LDA predicts that tetragonal CuAuSn (I4/mmm) (+3% isotropic strain within the (001) plane) has an electronic DOS in a window of about ±0.2 eV centered on the Fermi energy of 0.315 states/eV per atom and an average in-plane normal stress (+ tensile, − compressive) of 3.029 GPa.
PBEsol gives orthorhombic CoPtNi₂Si₅ (Imm2) (+4.5% (001) biaxial strain, out-of-plane dimension fixed) an electronic DOS in a window of about ±0.2 eV centered on the Fermi energy of 0.451 states/eV per atom, a strain energy per atom of 57.40 meV/atom and an average in-plane normal stress (+ tensile, − compressive) of 13.83 GPa.
HSE06 predicts that Ru3Ir2Ni2 (R-3m) has an electronic DOS in a window of about ±0.2 eV centered on the Fermi energy of 0.828 states/eV per atom.
AM05+SOC gives cubic TiRuFeAl (F4̄3m) an electronic DOS in a window of about ±0.2 eV centered on the Fermi energy of 0.918 states/eV per atom, a largest atomic spin magnetic moment of 0.813 μ_B and a maximum on-site orbital magnetic moment (absolute value) of 0.052 μ_B.
r2SCAN gives TiMoCo6 (P-6m2) an electronic DOS in a window of about ±0.2 eV centered on the Fermi energy of 0.799 states/eV per atom.
r2SCAN gives MoNi2Zn (P4/mmm) an electronic DOS in a window of about ±0.2 eV centered on the Fermi energy of 0.658 states/eV per atom and an average Fermi velocity of 3.874 10⁵ m/s.
Experiment gives unstrained Cr2Se3 (R-3) an ordered moment of 2.6 μB (for Cr, 6.5 K, quoted from the magnetic structure study of Adachi et al.). PBEsol gives rhombohedral Cr₂Se₃ (R3̄) (-2% isotropic strain within the (0001) plane) an electronic DOS in a window of about ±0.2 eV centered on the Fermi energy of 0.250 states/eV per atom, a spin polarization near the Fermi level of 70.82 %, a largest atomic spin magnetic moment of 2.827 μ_B, a strain energy per atom of 6.586 meV/atom and an average in-plane normal stress (+ tensile, − compressive) of -2.500 GPa.
PBEsol gives monoclinic Al₅N₂Sb₃ (Cm) an electronic DOS in a window of about ±0.2 eV centered on the Fermi energy of 0.238 states/eV per atom.
PBEsol predicts that La2YSnSb (Pmc21) has an electronic DOS in a window of about ±0.2 eV centered on the Fermi energy of 0.412 states/eV per atom.
LDA gives rhombohedral Mg₄Au₃In (R3̄m) an electronic DOS in a window of about ±0.2 eV centered on the Fermi energy of 0.282 states/eV per atom.
LDA predicts that hexagonal Hf₆CuTe₂ (P6̄2m) has an electronic DOS in a window of about ±0.2 eV centered on the Fermi energy of 0.467 states/eV per atom.
BEEF-vdW predicts that WTe3 (Cmcm) has an electronic DOS in a window of about ±0.2 eV centered on the Fermi energy of 0.405 states/eV per atom.
r2SCAN predicts that tetragonal Nb₅Pd (P4/mmm) has an electronic DOS in a window of about ±0.2 eV centered on the Fermi energy of 1.014 states/eV per atom.
PBEsol predicts that orthorhombic PbSnHgSe₃ (Imm2) has an electronic DOS in a window of about ±0.2 eV centered on the Fermi energy of 0.238 states/eV per atom.
LDA gives rhombohedral Fe₆Si (R3̄m) (at 5 GPa) an electronic DOS in a window of about ±0.2 eV centered on the Fermi energy of 0.881 states/eV per atom, a spin polarization near the Fermi level of 47.52 % and a largest atomic spin magnetic moment of 2.265 μ_B.
PBEsol predicts that CaIrSn2 (Cmcm) (+1.5% shear strain between [010] and [001]) has an electronic DOS in a window of about ±0.2 eV centered on the Fermi energy of 0.370 states/eV per atom, a strain energy per atom of 0.689 meV/atom and a τ of 0.669 GPa.